DFT results

crystal, symmetry, functional, remark, result, experiment
B1 ScS, -, AM05, -, volume 17 Å³ per atom, volume = 17.23 Å³/atom (diffraction)
Mg2ZnSeTe2, I-4m2, DFT-LDA, -, formation energy -0.8 eV per atom, -
Ti2Se, P63/mmc, HISS, without LO-TO splitting, highest zone-center phonon 360 cm⁻¹, -
Li3RhO4, Cmmm, TASK, -, magnetic moment 0.0 μB per atom, -